| formula | space group | functional | result | lab value |
|---|---|---|---|---|
| LuCu2RhS4 | Pmc2_1, #26 | DFT-HSE06 | calculated smallest valence-to-conduction band separation at the same k-point 1.56 eV | - |
| calcium hexafluorosilicate | R-3, #148 | r2SCAN0 | calculated smallest valence-to-conduction band separation at the same k-point 11.39 eV; volumetric mass density 2.72 g/cm³; energy above the lowest-energy combination of other phases -80 meV/atom | CaSiF6 (phase not stated): density = 2.66 g/cm³ (291 K) |
| NaLi2Sb | Fm-3m, #225 | DFT-PBE | calculated smallest valence-to-conduction band separation at the same k-point 1.61 eV | - |
| LiCaSb | F-43m, #216 | DFT-HSE06 | calculated smallest valence-to-conduction band separation at the same k-point 1.98 eV; volumetric mass density 3.78 g/cm³; energy above the lowest-energy combination of other phases 173 meV/atom | - |
| Cs2Te2 | Pbam, #55 | DFT-HSE06 | calculated smallest valence-to-conduction band separation at the same k-point 1.92 eV | - |
| Na2CoS2 | Ibam, #72 | DFT-HSE06 | calculated smallest valence-to-conduction band separation at the same k-point 3.60 eV; volumetric mass density 2.68 g/cm³ | - |
| KMgAs | P4/nmm | DFT-r2SCAN | calculated smallest valence-to-conduction band separation at the same k-point 1.84 eV | - |
| Li5AuO4 | C2/m | DFT-HSE06 | calculated smallest valence-to-conduction band separation at the same k-point 3.88 eV | - |
| BaBe2V2O8 | P-3 | DFT-HSE06 | calculated smallest valence-to-conduction band separation at the same k-point 5.20 eV | - |
| LaBiOS2 | P4/nmm, #129 | DFT-HSE06 | calculated smallest valence-to-conduction band separation at the same k-point 1.24 eV | band gap = 1.0 eV (tetragonal layered, CeOBiS2 type, powder, diffuse reflectance) |
| AgAuCl2F2 | P2_1/c, #14 | optB86b-vdW | calculated smallest valence-to-conduction band separation at the same k-point 0.47 eV | - |
| LiAgTe | P4/nmm, #129 | r2SCAN+rVV10 | calculated smallest valence-to-conduction band separation at the same k-point 1.52 eV | - |
| Li2Hg4O3 | Fmm2, #42 | DFT-HSE06 | calculated smallest valence-to-conduction band separation at the same k-point 2.88 eV | - |
| tin monosulfide | Cmc2_1, #36 | r2SCAN+rVV10 | calculated smallest valence-to-conduction band separation at the same k-point 1.36 eV | SnS (orthorhombic, Pnma): smallest direct gap = 1.3 eV (bulk) |
| Bi2CrO6 | I-42m | DFT-HSE06 | calculated smallest valence-to-conduction band separation at the same k-point 3.50 eV | - |
| YCuTe2 | P3m1, #156 | DFT-HSE06 | calculated smallest valence-to-conduction band separation at the same k-point 2.10 eV | - |
| sulfuric acid | C2/c, #15 | r2SCAN+rVV10 | calculated smallest valence-to-conduction band separation at the same k-point 7.32 eV | - |
| TlCoMn3O8 | P-3m1, #164 | DFT-HSE06 | calculated smallest valence-to-conduction band separation at the same k-point 3.26 eV | - |
| Be3Al2C3 | P6_3/mmc, #194 | DFT-PBE | calculated smallest valence-to-conduction band separation at the same k-point 1.72 eV | - |
| CsK2P | Fm-3m, #225 | DFT-r2SCAN | calculated smallest valence-to-conduction band separation at the same k-point 1.83 eV | - |
| Cs2P4S11 | P1 | DFT-HSE06 | calculated smallest valence-to-conduction band separation at the same k-point 2.48 eV | - |
| CrVO3 | R-3, #148 | DFT-HSE06 | calculated smallest valence-to-conduction band separation at the same k-point 3.03 eV | - |
| RbCd2Zn2Sb3 | P6_3/mmc, #194 | DFT-HSE06 | calculated smallest valence-to-conduction band separation at the same k-point 0.72 eV | - |
| K2Na3TlO4 | P2_1/m, #11 | DFT-r2SCAN | calculated smallest valence-to-conduction band separation at the same k-point 1.86 eV | - |
| Na3MoCl6 | P63/mcm | DFT-HSE06 | calculated smallest valence-to-conduction band separation at the same k-point 3.81 eV | - |
| Cs2PbSnI6 | Fm-3m, #225 | DFT-HSE06 | calculated smallest valence-to-conduction band separation at the same k-point 1.33 eV; volumetric mass density 4.47 g/cm³; energy above the lowest-energy combination of other phases 10 meV/atom | CsPb0.5Sn0.5I3 (alloy, Pnma): band gap = 1.34 eV (film, optical absorption) |
| NaFe2O2N | Cmc21 | DFT-r2SCAN | calculated smallest valence-to-conduction band separation at the same k-point 1.84 eV | - |
| Cr2CCl2 | P-3m1, #164 | HSE06+D3 | calculated smallest valence-to-conduction band separation at the same k-point 2.55 eV; volumetric mass density 4.31 g/cm³ | - |
| LuAgF4 | Pnma, #62 | DFT-HSE06 | calculated smallest valence-to-conduction band separation at the same k-point 4.26 eV; volumetric mass density 7.66 g/cm³; energy above the lowest-energy combination of other phases -4 meV/atom | - |
| TlAlS2 | C2/c | DFT-HSE06 | calculated smallest valence-to-conduction band separation at the same k-point 2.55 eV | - |
| Nb2O2BrF5 | P1, #1 | DFT-HSE06 | calculated smallest valence-to-conduction band separation at the same k-point 2.95 eV | - |
| KCd4As3 | R-3m, #166 | DFT-HSE06 | calculated smallest valence-to-conduction band separation at the same k-point 0.08 eV | - |